| compound | symmetry | system | theory | remark | result | lab value |
|---|---|---|---|---|---|---|
| tetragonal Pb3Au4La | P4/mmm, #123 | - | r2SCAN meta-GGA | - | single-crystal elastic constant C44 8.74 GPa; VRH Poisson's ratio 0.400; longitudinal acoustic velocity (polycrystalline average) 2.553 km s⁻¹; S-wave velocity of the polycrystalline material 1.041 km s⁻¹; elastic Debye temperature θ_D 118.9 K | - |
| monoclinic In2Cu2S3Te | C2, #5 | at 4 gigapascals | r2SCAN meta-GGA | - | volume per atom 22.0 Å3/atom | - |
| Cl | P21/c | - | rev-vdW-DF2 | - | incompressibility 10 GPa | Cl (solid, Cmce): bulk modulus = 13.1 GPa |
| CaCdC2O6 | R-3 | - | PBE0-1/3 | - | calculated band-gap energy 7.17 eV | - |
| CsRbReO4 | I-4 | - | WC | - | largest single-site spin moment (m_max) 0.264 μB | - |
| hexagonal AlV5C2 | P-6m2, #187 | - | r2SCAN meta-GGA | - | volume per atom 11.7 Å3/atom | - |
| monoclinic SnMg2Si2O8 | C2/m, #12 | in the unit cell of Mg2SnGe2O8 | OFR2 | - | calculated smallest direct gap 3.393 eV | - |
| triclinic PdNiPt2Zr4 | P1, #1 | ordered P1 structure with 67% unlike-atom pairs | HSE06 hybrid DFT | - | calculated band-gap energy 0.00 eV | - |
| RbHg2AlTe4 | I222 | - | PET-OMAD-S+D3(BJ) (machine-learned potential) | doubtful: it relaxed to a cell whose proportions differ from the given one's by over 8%; without LO-TO splitting | top zone-centre optical mode 325 cm^-1 | - |
| wurtzite HgTe | P63mc, #186 | - | r2SCAN meta-GGA | - | lowest zone-center optical phonon frequency (negative if imaginary) 17.09 cm^-1 | - |
| C15 Co2Zr | Fd-3m, #227 | - | HSE06 hybrid DFT | - | volume per atom 13.2 Å3/atom | volume = 13.89 Å³/atom (diffraction) |
| orthorhombic Al4Ga2P3Sb3 | Pmm2, #25 | - | TASK | - | directional harmonic mean hole mass ⟨1/m_h*⟩⁻¹ 0.245 m_e | - |
| rhombohedral Mg2SrP2O8 | R3m, #160 | - | r²SCAN-L | - | enthalpy of formation -2.59 eV per atom | - |
| V2GaS4 | I41/amd | - | PET-OMat-S (machine-learned potential) | - | incompressibility 89 GPa | - |
| orthorhombic W6NbTaS12Se4 | Imm2, #44 | - | r²SCAN+D3(BJ) | - | DOS within ~0.4 eV of E_F 0.200 states/eV per atom | - |
| tetragonal W4Nb | I4/m, #87 | - | DFT (PBEsol) | - | lowest zone-center optical phonon frequency (negative if imaginary) 144.4 cm^-1 | - |
| monoclinic Zn13Co | C2/m, #12 | - | TASK | - | DOS within ~0.4 eV of E_F 0.194 states/eV per atom | - |
| RuCo8 | I4/mmm | - | PBEsol+DMFT | - | highest long-lived on-site d-electron moment in the paramagnetic (PM) phase 0.697 μB; max. d-shell μ_inst 1.621 μB; quasiparticle mass renormalisation 2.127 | - |
| cubic SiC2N4 | Pn-3m, #224 | +3% biaxial strain in (001), no Poisson relaxation | DFT (PBEsol) | doubtful | directional harmonic mean hole mass ⟨1/m_h*⟩⁻¹ 0.913 m_e | - |
| monoclinic GeBiSbTe4 | Cm, #8 | - | r²SCAN+rVV10 | - | volume per atom 32.4 Å3/atom | - |
| tetragonal CuCo2Ta3 | P4/mmm, #123 | - | RPA@r²SCAN | - | enthalpy of formation 0.02 eV per atom | - |
| rhombohedral YCaSeS | R3m, #160 | - | DFT-LDA | - | volume per atom 21.8 Å3/atom | - |
| monoclinic RhPd3La4 | Cm, #8 | ordered, space group Cc | PET-MAD-S 1.6 (machine-learned potential) | - | enthalpy of formation -0.85 eV per atom | - |
| orthorhombic Al4N2PSb | Amm2, #38 | - | r2SCAN meta-GGA | - | calculated band-gap energy 0.00 eV | - |